DFT results

formula	space group	method	remark	result	experimental value
spinel N₄Sn₃	No. 227	r²SCAN+D3(BJ)	doubtful	average high-frequency dielectric constant 7.281; orientationally averaged refractive index in the long-wavelength limit 2.698	-
6H-CSi	No. 186	DFT-PBEsol	-	average high-frequency dielectric constant 7.232; orientationally averaged refractive index in the long-wavelength limit 2.689; Δn (ne − no) 0.048	electronic permittivity = 6.52 (6H), refractive index = 2.67 (α, 6H), size of the birefringence = 0.043 (6-layer polytype, at 589 nm, Thibault's sodium-light value)